Computed values

compound & symmetry & functional & remark & theoretical E_gap [eV] & measured \\
\hline
Ba₂LuO₃F & Pnma & an optimally tuned hybrid with spin-orbit coupling & - & 5.81 & - \\
Tl₃Cu₂Br₅ & R32 & HSE06 & - & 1.94 & - \\
CsMgAlSe₃ & Cmcm & r²SCAN+rVV10 & - & 2.83 & - \\
SrCdHf₂O₆ & Imm2 & HSE06 & - & 4.33 & - \\
NH₄NiCl₃ & P6₃ & r²SCAN & - & 2.51 & - \\
CsMn₂F₆ & Fd3̄m & r²SCAN & - & 0.00 & - \\
Y₂TaReN₆ & Pc & HSE06 & - & 1.70 & - \\
Ba₃TeO₄Cl₂ & Amm2 & HSE06 & - & 4.71 & - \\
Sc₃AlO₆ & R3 & r²SCANh & - & 5.91 & - \\
K₂PtO₂ & Immm & r²SCAN+rVV10 & - & 1.93 & - \\
HoOs₂B₂ & Fddd & PBE & 4f levels left out & 0.00 & - \\
LiCoP₃O₉ & P2₁ & r²SCAN+U & - & 3.83 & - \\
AgBiS₂ & I4₁/amd & HSE06 & - & 0.83 & AgBiS2 (alloy, Fm-3m): band gap 0.79 eV (photothermal deflection spectroscopy) \\
Cr3Si-type Nb₃Sb & - & r²SCAN & - & 0.00 & band gap 0 eV (a metal, no gap) \\
Li₂CaMgBi₂ & P4̄m2 & HSE06 & - & 1.29 & - \\
Cs₂MgF₄ & I4/mmm & HSE06 & - & 8.25 & - \\
Ce₂Ni₂In & P4/mbm & r²SCAN & - & 0.00 & - \\
BaCu₂O₂ & I4₁/amd & HSE06 & - & 2.60 & - \\
K₃Co₅S₉ & Cm & r²SCAN & - & 0.54 & - \\
MoSi2-type OsAl₂ & - & HSE06 & - & 0.99 & - \\
Sr₂MgGe₂O₇ & P4̄2₁m & GW (G₀W₀@r²SCAN) & - & 6.62 & - \\
Ta₅WC₄ & P6₃/mmc & r²SCAN & - & 0.00 & - \\
NaPr2OsO6 & P21/c & HSE06 & 4f levels left out & 2.67 & - \\
Lu₂Ru₃Zn & P6₃/mmc & r²SCAN & - & 0.00 & - \\
NaMnO₂ & Pnnm & r²SCAN+U+rVV10 & - & 3.01 & - \\
LiLuW2O8 & I-4 & r²SCAN & - & 4.11 & - \\
LuYPd₂Bi₂ & P4̄m2 & HSE06 & - & 0.00 & - \\
PbHf₂O₅ & C2/m & DD-RSH-CAM with spin-orbit coupling & - & 4.11 & - \\
SrAg2GeSe4 & I222 & HSEsol & - & 0.67 & - \\
Rb3NbS4 & I-43m & HSE06 & - & 3.22 & - \\
Sr₂Sb₂C₆Se₅ & R3̄m & r²SCAN+rVV10 & - & 0.00 & - \\
TiMn6Sn5Ge & P6mm & r²SCAN & - & 0.00 & - \\